When ZnBeSe$_2$ in I$\bar{4}$2d, #122 is calculated with r²SCAN+rVV10, the E$_{form}$ is -0.88 eV atom⁻¹.
We ran r2SCAN on Pb7Ti8SiO24 in Cm and found that its E$_{form}$ is -2.53 eV atom⁻¹.
We ran r2SCAN on Sc$_2$FeAl$_4$Si$_2$ in I4/mmm, #139 and found that its E$_{form}$ is -0.48 eV atom⁻¹.
We ran HSE06 on AgPtPS$_2$ in P2$_1$/c, #14 and found that its E$_{form}$ is -0.47 eV atom⁻¹.
We ran r2SCAN on Gd2AgAl3 in Pmm2 and found that its E$_{form}$ is -0.47 eV atom⁻¹.
We ran r2SCAN on Y$_8$Ni$_8$RuBi$_7$ in F$\bar{4}$3m, #216 and found that its E$_{form}$ is -0.60 eV atom⁻¹.
We ran r²SCAN+rVV10 on zinc-blende GaSb in F-43m (no spin) and found that its E$_{form}$ is -0.20 eV atom⁻¹. In experiments on GaSb (F-43m), the formation enthalpy is -41.9 kJ/mol, or -0.217 eV per atom.
When CaMg2Pt in Cmcm is calculated with r²SCAN+rVV10, the E$_{form}$ is -0.65 eV atom⁻¹.